Cu2CdSiS4 (space group Pmn21, No. 31), uniaxial [010] strain of -0.75%
functional: evGW@r2SCAN
remark: doubtful: the differences between the cells may be largely numerical noise or rounding
computed energy band gap: 2.1 eV
expt.: unstrained Cu2CdSiS4 (orthorhombic, Pmn21): band gap 2.45 eV

Ni3In (space group I4/mmm, No. 139)
functional: MS-PBEl
computed energy band gap: 0.0 eV
expt.: Ni3In (P63/mmc): band gap 0 eV (a metal, no gap)